Simulation summary

* CdZn4S4Te (space group R3m): PBE (remark: without LO-TO splitting) highest Γ-point phonon frequency 320 cm⁻¹
* Al2AsSb (space group R3m): LAK theoretical bandgap energy 1.09 eV
* ordered Sc0.75Al0.25N(11-20) (space group R-3m), 6.3 Å thin film: PBE ionization potential 3.71 eV
* ordered Ta0.5Nb0.5P(100) (space group Imm2), 8.3 Å thin film: PBE surface energy per unit area 2.73 J/m2
* Ga8Te3SeS4, sheet: PBEsol (remark: doubtful) EA 3.96 eV
* MgSiO3 (space group C2/m): PBEsol theoretical largest spacing between adjacent energy levels near the Fermi level 4.606 eV, theoretical HOMO-LUMO energy gap ΔEHL 4.606 eV; vs measured: MgSiO3 (enstatite, Pbca): band gap 8.8 eV (300 K, normal-incidence specular reflectance)
* wurtzite MgSe(10-10) (space group P6_3mc), 7.3 Å thin film: RPBE+D3 EA 3.47 eV
* GaAl2N3, (010) film, about 14 Å thick ({110} on the underlying cubic axes): PBE EA 3.26 eV
* NiFe(001) (space group Pmma), 8.6 Å thin film: r2SCAN surface energy per unit area 2.10 J/m2
* Bi2Te3, ultrathin sheet: PBE+D3(BJ) theoretical largest spacing between adjacent energy levels near the Fermi level 1.031 eV, theoretical HOMO-LUMO energy gap ΔEHL 1.031 eV
* tetragonal TlS (space group I4/mcm), Zn_Tl (10-fold site), 1 of 16 replaced: PBEsol theoretical largest spacing between adjacent energy levels near the Fermi level 0.441 eV, theoretical HOMO-LUMO energy gap ΔEHL 0.000 eV; vs measured: undoped TlS (I4/mcm): band gap 0.96 eV (single crystal, thermal gap from intrinsic conductivity normal to the cleavage plane)
* tetragonal GeO2, N_O, 1 of 16 replaced: PBE (remark: doubtful) theoretical largest spacing between adjacent energy levels near the Fermi level 0.739 eV, theoretical HOMO-LUMO energy gap ΔEHL 0.739 eV; vs measured: undoped GeO2 (rutile, P42/mnm): optical gap 5.35 eV (direct-allowed transition)